DFT results

According to DFT (PBEsol), ordered Al0.75In0.25N (space group I4/mmm, No. 139) has an E_f of -0.8 eV per atom.
At the vdW-DF-C09 level, iron(III) vanadate (space group Immm, No. 71) shows an E_f of -2.1 eV per atom. When FeVO4 (P-1) is measured, the formation enthalpy is -277.72 kcal/mol (298 K).
At the DFT (PBEsol) level, Ga3Al3NP5 (space group Cm) (remark: doubtful: it includes the strain energy of another functional's geometry) shows an E_f of -0.4 eV per atom.
According to LAK, Cr3NiPb4 (space group P-3m1) (remark: doubtful: it includes the strain energy of another functional's geometry) has an E_f of 0.5 eV per atom.
At the PET-OMat-S (machine-learned potential) level, Fe5Co2Pt2Mn (space group P4/mmm, No. 123) shows an E_f of 0.0 eV per atom.
According to MACE-MPA-0 (machine-learned potential), Ti3Co3GeSi2 (space group P-6, No. 174) has an E_f of -0.7 eV per atom.
According to SevenNet-0 (machine-learned potential), TaWMoP3 (space group R3, No. 146) has an E_f of -0.7 eV per atom.
According to DFT (PBE), Ga2NP (space group P3m1) (P3m1 order with 12% unlike pairs) has an E_f of -0.2 eV per atom.
At the DFT (PBE) level, NiPt (space group P-6m2, No. 187) (remark: doubtful: it includes the strain energy of another functional's geometry) shows an E_f of 0.0 eV per atom. In experiments on NiPt (P4/mmm), the formation enthalpy is -19 kJ/mol (298 K, calorimetry).
At the DFT (PBE) level, KRbSn2O3 (space group R-3m, No. 166) shows an E_f of -1.4 eV per atom.
According to DFT (r2SCAN), Ca3ZrSn2O9 (space group Cmmm) has an E_f of -2.7 eV per atom.
According to PW91, ordered Sn0.5Ge0.5 (space group P63mc, No. 186) (remark: doubtful: it includes the strain energy of another functional's geometry) has an E_f of 0.0 eV per atom.
At the DFT (PBE) level, TaTiCN (space group R3m, No. 160) (remark: doubtful: it includes the strain energy of another functional's geometry) shows an E_f of -1.1 eV per atom.
At the DFT (PBE) level, calcium titanium oxide (space group P4mm, No. 99) shows an E_f of -3.1 eV per atom. As measured, CaTiO3 (Pnma) has a formation enthalpy of -1658.5 kJ/mol (298 K).
According to PBE+D3(BJ), SnMo2ReS8 (space group P-6m2, No. 187) has an E_f of -0.6 eV per atom.
According to DFT (PBE), copper indium sulfide (space group Pmn21, No. 31) has an E_f of -0.4 eV per atom. Measurements on CuInS2 (I-42d) find a formation enthalpy of -222 kJ/mol (give or take 0.034, from 902 to 1,110 K, by Knudsen-cell mass spectrometry).
According to DFT (PBEsol), PbTiO4 (space group Cmmm, No. 65) has an E_f of -2.0 eV per atom.
At the DFT (PBE) level, VMnB3 (space group Cmcm, No. 63) shows an E_f of -0.7 eV per atom.
According to rVV10, CdZnO2 (space group P4mm) has an E_f of -1.0 eV per atom.
At the DFT (PBE) level, an isolated sheet of molybdenum diselenide shows an E_f of -0.6 eV per atom.
According to PET-OMAD-S (machine-learned potential), AlB2As3 (space group P3m1, No. 156) (remark: doubtful: it includes the strain energy of another functional's geometry) has an E_f of 0.3 eV per atom.
At the SevenNet-l3i5 (machine-learned potential) level, Bi2ScAlO6 (space group P4/mmm, No. 123) shows an E_f of -2.0 eV per atom.
At the DFT (PBE) level, NaVOH3 (space group P-1, No. 2) (remark: not the ground state) shows an E_f of -0.5 eV per atom.
At the DFT (PBEsol) level, ordered In0.75Al0.25As (space group Pmm2, No. 25) shows an E_f of -0.2 eV per atom.